compound, symmetry, case, theory, theoretical band gap E_g [eV], observed
hexagonal GaP, -, biaxially strained by -0.75% in the (0001) plane, TASK, 2.33, "GaP (P63mc): band gap = 2.19 eV (nanostructure, film, 10 K, photoluminescence excitation)"
Al3As2Sb, Imm2, +2.4% uniaxial strain along [100], GW (G0W0 from PBE), 1.66, -